Computed values

r²SCAN run on Ba2BiI [R-3m] finished: volume = 47 Å³ per atom
PET-OMat-S (machine-learned potential) run on monoclinic Ga₄SeSTe₄ [Cm, no. 8] finished: volume = 31 Å³ per atom
HSE06 run on Rb2KAt3 [P-3m1] finished: volume = 53 Å³ per atom
PBEsol run on monoclinic ordered Si₀.₅Sn₀.₅ [C2, no. 5] finished: volume = 26 Å³ per atom
LDA run on trigonal CsRbMgCrH₆ [P3m1, no. 156] finished: volume = 15 Å³ per atom
MACE-MPA-0 (machine-learned potential) run on hexagonal LaHfAu₂Ga₂ [P6̄m2, no. 187] finished: volume = 21 Å³ per atom
optPBE-vdW run on monoclinic Mg₄Ga₂BiSbN₈ [Pm, no. 6] finished: volume = 14 Å³ per atom
PET-OMat-S (machine-learned potential) run on IrCu [Pmmn] finished: volume = 13 Å³ per atom
HSE06 run on orthorhombic MnCo₁₀Ni [Pmm2, no. 25] (remark: doubtful) finished: volume = 12 Å³ per atom
PBEsol run on orthorhombic Co₁₀Ni₃Pt₃ [Imm2, no. 44] finished: volume = 11 Å³ per atom
SevenNet-0+D3(BJ) (machine-learned potential) run on orthorhombic ScSCl [Pmmn, no. 59] finished: volume = 23 Å³ per atom
r²SCAN run on BeAg2I4 [I-42m] finished: volume = 35 Å³ per atom
EAM (force field) run on Mg6PtAg2 [P-3m1] finished: volume = 20 Å³ per atom
HSE06 run on CdZn4SeTe4 [Imm2] finished: volume = 29 Å³ per atom
MACE-MPA-0 (machine-learned potential) run on orthorhombic ScMo₂AlIn₃ [Fmm2, no. 42] finished: volume = 19 Å³ per atom
r2SCAN+rVV10 run on tetragonal ZrTe (zirconium monotelluride) [P4/nmm, no. 129] finished: volume = 25 Å³ per atom [expt.: ZrTe (P-6m2): volume 23.68 Å³/atom (diffraction)]